Calculated properties

[HISS] Zr2Ti5N7 in R-3m, Pb substituting for Ti (site 3 of 3), 20% Pb: density of states within about 0.4 eV of the Fermi level = 0.179 states/eV per atom
[DFT (PBEsol)] elpasolite InNaCs2Br6, neutral point defect Va_Br, 30-atom host supercell, chemical potentials taken from the elemental phases: formation energy = 2.35 eV
[DFT (r2SCAN)] InY2P (11-20) in R-3m, 7.7-Å-thick slab: mean distance to the nearest neighbour = 2.828 Å, distance between the film's outermost nuclei = 6.158 Å, shortest distance between two atoms = 2.715 Å
[DFT (r2SCAN)] NbCs2Br2I4 in I4/mmm, neutral point defect Va_Cs, 36-atom supercell: density of states within about 0.4 eV of the Fermi level = 0.769 states/eV per atom
[DFT (PBEsol)] BiLi2NaBr6 in R3, neutral point defect Bi_Li (site 1 of 2), 40-atom host supercell, chemical potentials taken from the elemental phases: formation energy = 3.87 eV
[DFT (LDA)] RuB2 in Pmmn: computed band gap = 0.00 eV; vs expt.: band gap = 0 eV (orthorhombic layered, puckered boron honeycomb, metallic, no gap)
[hybrid DFT (HSE06)] CuAu2Ta (110) in P4mm, 10.1-Å-thick slab: work function = 4.52 eV
[SOGGA] CuZn2AlTe4 in I-42m, Sn substituting for Al, 1 in 5 (remark: doubtful: it includes the strain energy of another functional's geometry): substitution energy = 1.25 eV
[DFT (r2SCAN)] GaNi3Te2, sheet: lattice constant a = 3.957 Å, height between the outermost atoms = 4.980 Å
[DFT (r2SCAN)] AlGaBaTe4 (100) in P4/nbm, 16.8-Å-thick slab: ionization energy = 5.67 eV
[TASK] HgLiCsSe2 in C2/m: computed widest gap near the Fermi level = 3.179 eV, computed gap between filled and empty levels = 3.179 eV
[r2SCAN-L] Al6CuTa in P4/mmm, neutral point defect Va_Cu, 32-atom host supercell, chemical potentials taken from the elemental phases (remark: doubtful: it includes the strain energy of another functional's geometry): formation energy = 0.94 eV
[DFT (LDA)] Sc3Pd2 in P4/mmm, (110) surface, 9.2 Å film: work function = 3.07 eV
[DFT (PBEsol)] CaZr5N6, (010) film, about 15 Å thick ({110} on the underlying cubic axes): lattice constant a = 5.614 Å, lattice constant b = 5.617 Å, mean distance to the nearest neighbour = 2.212 Å, height between the outermost atoms = 12.88 Å
[optB86b-vdW] Cu2CdGeSSe3 in P1, Hg substituting for Cd, 1 in 5 (remark: doubtful: it includes the strain energy of another functional's geometry): substitution energy = 0.83 eV
[DFT (PBEsol)] Ti5Rh4Pd in P4/mmm, (101) surface, 11.5 Å film: work function = 4.01 eV
[DFT (PBEsol)] α-vanadia, point defect Al_V, sublattice concentration 1/8: net spin moment of the cell = 2 μB, largest spin moment on one atom = 1.282 μB
[DFT (r2SCAN)] PtRhMnMg (110) in F-43m, 8.6-Å-thick slab: work function = 4.31 eV
[SOGGA] Ni2Fe2ZrHf11 in Amm2 (remark: doubtful: it includes the strain energy of another functional's geometry): energy of mixing from Hf6FeNi and Zr6FeNi in the I4/mmm structure = -4.021 meV/atom
[r2SCAN+D4+SOC] ZnAu3 in P-6m2, point defect Ag_Zn, sublattice concentration 1/9 (remark: doubtful: it includes the strain energy of another functional's geometry): substitution energy = 0.57 eV
[rev-vdW-DF2] Al₃Ir in P6₃/mmc, Bi at the Ir position, dopant: Bi, 25%: density of states within about 0.4 eV of the Fermi level = 0.261 states/eV per atom
[HISS] In5Ag8Ni in Pm, neutral point defect Va_In (site 5 of 5), 28-atom supercell: density of states within about 0.4 eV of the Fermi level = 0.272 states/eV per atom
[r2SCAN+SOC] SrLaIr in P3m1, neutral La interstitial, 27-atom cell, from the pure elements (remark: doubtful: it includes the strain energy of another functional's geometry): formation energy = 0.61 eV
[PBEsol+D3(BJ)] stannite SnHgCu2Te4 (remark: doubtful: it includes the strain energy of another functional's geometry): formation energy = -0.03 eV per atom
[DFT (r2SCAN)] PdBaP (11-20) in P-6m2, 10.4-Å-thick slab: density of states within about 0.2 eV of the Fermi level = 0.755 states/eV per atom
[HSE06+D3(BJ)] Ti3S4Se2 in P3m1, neutral point defect Va_S (site 4 of 4), 36-atom host supercell, chemical potentials taken from the elemental phases (remark: doubtful: it includes the strain energy of another functional's geometry): formation energy = 3.64 eV
[DFT (PBEsol)] AuRa2O3 (001) in Immm, 13.4-Å-thick slab: computed band gap = 0.00 eV
[hybrid DFT (HSE06)] VZn2AcN4 in I-42m: computed widest gap near the Fermi level = 2.383 eV, computed gap between filled and empty levels = 2.383 eV
[DFT (LDA)] β-As2Te3 in R-3m, Pt substituting for Te (3-fold site), 1 in 21: computed gap between filled and empty levels = 0.136 eV
[hybrid DFT (HSE06)] YInO3 in P63cm, S substituting for O (site 3 of 4), 1 in 18: lattice constant a = 6.326 Å, lattice constant c = 12.59 Å, mean distance from the doped site to its 4 nearest neighbours = 2.559 Å, change in volume per atom = 3.870 %
[hybrid DFT (HSE06)] Cs2KIrF6 in Fm-3m, (110) surface, 6.4 Å film: mean distance to the nearest neighbour = 2.242 Å, distance between the film's outermost nuclei = 5.402 Å, shortest distance between two atoms = 1.984 Å
[r2SCAN+SOC] MgSr4Ba5 (101) in P4/mmm, 12.9-Å-thick slab: density of states within about 0.2 eV of the Fermi level = 1.502 states/eV per atom